Computed values

1. iron palladium [R-3m, #166], -3% biaxial strain in (0001), no Poisson relaxation: PBE N(E) within ~0.2 eV of EF 0.709 states/eV per atom, mean carrier speed at the Fermi energy 4.465 10⁵ m/s, spin polarization near the Fermi level -58.82 %, largest on-site spin moment 2.829 μB; vs expt.: unstrained FePd (CuAu type, P4/mmm): ordered moment = 2.9 μB (for Fe, ordered state)
2. InBa₂SbO₆ [P4/mmm, #123]: PBEsol elastic stiffness coefficient c44 68.23 GPa, Poisson's ratio (Voigt–Reuss–Hill average) 0.254, aggregate compressional wave velocity VP 5.871 km s⁻¹, transverse wave speed cT in a polycrystalline solid 3.372 km s⁻¹, θD^el 458.9 K
3. hexagonal boron nitride, -2% axial strain in the [11-20] direction: HSE06@PBE computed energy gap 4.9 eV; vs expt.: unstrained BN (hexagonal, P63/mmc): band gap = 5.9 eV (direct)
4. Ni₆PtMn [Pmm2, #25]: PBEsol crystal density 11.06 g/cm³, nearest-neighbor distance averaged over all atoms 2.485 Å, unit-cell parameter a 4.093 Å, cell length b 5.041 Å, cell parameter along the c axis 4.380 Å, average Mn-site bond length (12 nearest neighbors) 2.519 Å
5. Mo₃Mn [R-3m, #166]: PET-OMat-S (machine-learned potential) atomic volume 15 Å3/atom
6. Ir₃Ta [Pm-3m, #221], constrained to the FeIr₃ lattice: PBE bulk modulus K 459 GPa
7. titanium diselenide [Pca2₁, #29], at 2 GPa: HSEsol computed lowest direct bandgap 0.913 eV; vs expt.: TiSe2 (P-3c1): band gap = 0.15 eV (film, 1 layer, 10 K, ARPES)
8. Al₃Y₂Sc₃N₈ [Cm, #8]: LDA (remark: doubtful: it includes the strain energy of another functional's geometry) ΔEf -1.8 eV atom⁻¹
9. ZrSiC₂ [P6₃mc, #186], -3% equibiaxial strain in (10-10): PBEsol cell parameter along the c axis 10.50 Å, crystal density 4.667 g/cm³, nearest-neighbor distance averaged over all atoms 1.922 Å, shortest bond length from Si to its first coordination sphere 1.831 Å, longest Si bond length in the first coordination shell 2.038 Å, perpendicular strain ε⊥ along the (10-10) normal 2.625 %
10. SnGeO₄ [Cmmm, #65], -1% equibiaxial strain in (001): PBE0@PBE computed lowest direct bandgap 3.612 eV
11. D022 Pd₃V [I4/mmm, #139], constrained to the TaPd₃ lattice: PBE net magnetization 0.2 μ_B/atom
12. SiC [Cm]: PBEsol N(E) within ~0.2 eV of EF 0.171 states/eV per atom